First-principles data

Task: estimate the DFT (PBEsol) result for AlWB3 (Cm, monoclinic).
Answer: D_calc 7.937 g cm⁻³, average nearest-neighbor distance 1.993 Å, a 7.743 Å, length of lattice vector b 3.071 Å, unit-cell parameter c 4.962 Å and angle between the a and c axes of the conventional cell 120.4 °

Task: estimate the HSE06 hybrid DFT result for Sn2Mo (P6222, hexagonal) ((0001) biaxial strain, ε = -1.6%).
Answer: calculated smallest direct gap 0.894 eV

Task: estimate the SevenNet-0 (machine-learned potential) result for Zr2PbBaO6 (Pmm2, orthorhombic) (uniaxial [010] strain of -1%).
Answer: E(ε) − E(0) 0.941 meV atom⁻¹ and axial stress under uniaxial loading (tensile positive) -1.996 GPa

Q: What does rigid-ion Morse (force field) give for ordered Ge0.25Si0.75O2 (C2/m, monoclinic) ((001) biaxial strain, ε = +0.5%)?
A: The volume is 8.7 Å³/atom.

Q: What does LAK give for NbTa2N3 (P3m1, trigonal) (remark: doubtful: it includes the strain energy of another functional's geometry)?
A: The E_f is -0.87 eV per atom.

Q: What does DFT (PBE) give for TaNb3Se6 (Pm) (+2% biaxial strain in the (001) plane, other dimensions held)?
A: The density of states within about 0.2 eV of the Fermi energy is 0.530 states/eV per atom, the E(ε) − E(0) is 7.940 meV atom⁻¹ and the avg. in-plane stress (+ = tension) is 2.700 GPa.

Task: estimate the PET-OMAD-S (machine-learned potential) result for YGaN2 (Cm, monoclinic).
Answer: lowest zone-center optical phonon frequency (negative if imaginary) 79.42 cm^-1

Task: estimate the PET-OMat-S (machine-learned potential) result for Cu2AsBr (P3m1, trigonal).
Answer: E_f -0.02 eV per atom

Q: What does MACE-MPA-0 (machine-learned potential) give for orthorhombic LaInO3 (Pnma) (-0.75% uniaxial strain along [010])?
A: The E(ε) − E(0) is 0.332 meV atom⁻¹ and the axial stress under uniaxial loading (tensile positive) is -0.994 GPa.

Q: What does r2SCAN+D3(BJ) give for α-AgF2?
A: The density of states within about 0.4 eV of the Fermi energy is 0.523 states/eV per atom.

Q: What does PET-OMat-S (machine-learned potential) give for LuKSeTe (Pmm2, orthorhombic)?
A: The lowest zone-center optical phonon frequency (negative if imaginary) is 27.44 cm^-1.

Q: What does GW (G₀W₀@PBE) give for AsSbSTe2 (R3m, rhombohedral)?
A: The calculated smallest direct gap is 0.428 eV.

Measurements on AlGaO3 (alloy, R-3c) find a band gap of 6.45 eV (film, XPS energy-loss onset).
Q: What does HSE06@PBE give for AlGaO3 (R-3c, rhombohedral)?
A: The calculated smallest direct gap is 4.769 eV.

Q: What does GFN1-xTB (tight binding) give for ordered AlP0.75As0.25 (P-4m2, tetragonal) ((001) biaxial strain, ε = +1.5%)?
A: The E(ε) − E(0) is 2.811 meV atom⁻¹ and the avg. in-plane stress (+ = tension) is 1.369 GPa.

Q: What does MACE-MPA-0 (machine-learned potential) give for Pt3CoSiGe3 (Pm, monoclinic)?
A: The volume is 15.5 Å³/atom.

Q: What does RPBE give for ordered Hf0.5Zr0.5NbO4 (Pm, monoclinic) (remark: doubtful: it includes the strain energy of another functional's geometry)?
A: The E_f is -2.74 eV per atom.